Computed values

| Crystal | Symmetry | Method | Mn spin moment [μ_B] | measured |
|---|---|---|---|---|
| tetragonal Mn2Sb | P4/nmm | rev-vdW-DF2 | 3.18 | ordered moment 2.1 μB (for Mn, site I, neutron diffraction) |
| rhodochrosite (MnCO3) | R-3c | revPBE | 4.26 | ordered moment 5 μB (calcite, for Mn) |
| tetragonal barium manganese arsenide | I4/mmm | PBE | 3.37 | ordered moment 3.88 μB (for Mn, at 10 K, by neutron diffraction, on a powder) |
| rutile manganese(II) fluoride | P42/mnm | BLYP | 4.18 | ordered moment 5.12 μB (for Mn, neutron powder diffraction) |